{"compound": "Zr2Zn3", "space_group": "Cmcm, orthorhombic", "method": "DFT-PBEsol", "lowest zone-centre optic mode frequency (negative when imaginary) [cm-1]": 58.40}
{"compound": "ThSe", "space_group": "Pm-3m", "method": "r2SCAN+SOC", "mean atomic volume [Å^3/atom]": 24.6, "experiment": "ThSe (Fm-3m): volume = 25.35 Å³/atom (diffraction)"}
{"compound": "Pb3Sn3SeTe5 (110) surface", "space_group": "P2/m, monoclinic", "system": "3.9 Å thick", "method": "DFT (r2SCAN)", "average nearest-neighbour interatomic distance [angstrom]": 2.901, "extent of the slab's atomic coordinates along the surface normal [angstrom]": 2.271, "minimum atomic pair distance r_min [angstrom]": 2.792}
{"compound": "HfZr2TaSe8", "space_group": "P2/m, monoclinic", "system": "neutral Se vacancy (V_Se) (site 2 of 4), 24 atoms per supercell, pure elements as reference", "method": "optB88-vdW", "remark": "doubtful: it includes the strain energy of another functional's geometry", "energy of formation [eV]": 3.81}
{"compound": "Sc4Co5RhSn4", "space_group": "Pm, monoclinic", "method": "hybrid DFT (HSE06)", "mean atomic volume [Å^3/atom]": 16.4}
{"compound": "IrAl5", "space_group": "I4/mcm, tetragonal", "system": "neutral Kr at an interstitial site (Kr_i), calculated in a cell of 24 atoms", "method": "hybrid DFT (HSE06)", "DOS near EF (about ±0.4 eV) [states/eV per atom]": 0.202}
{"compound": "BaCaSi", "space_group": "Pnma", "system": "(010) surface, 7.5 Å film", "method": "MACE-MPA-0+D3(BJ) (machine-learned potential)", "specific surface energy [J/m²]": 0.75}
{"compound": "Ti5Al11", "space_group": "Pmm2, orthorhombic", "method": "PET-MAD-S 1.6 (machine-learned potential)", "formation energy from the elements [eV per atom]": -0.19}
{"compound": "In2GaAlSb4", "space_group": "P-4m2, tetragonal", "method": "r2SCAN+D3(BJ)", "theoretical largest gap near EF [eV]": 0.512, "theoretical HOMO-LUMO gap [eV]": 0.512}
{"compound": "Zr6RhAs2", "space_group": "P31m", "system": "neutral Zr vacancy (13-fold site), 27-atom cell, from the pure elements", "method": "PET-OMat-S (machine-learned potential)", "energy of formation [eV]": 2.64}
{"compound": "Pt3Cu7 (010) surface", "space_group": "C2/m, monoclinic", "system": "5.6 Å thick", "method": "hybrid DFT (HSE06)", "theoretical Eg [eV]": 0.00}
{"compound": "Pd5Cu7", "space_group": "C2/m, monoclinic", "method": "optPBE-vdW", "remark": "doubtful: it includes the strain energy of another functional's geometry", "formation energy from the elements [eV per atom]": -0.09}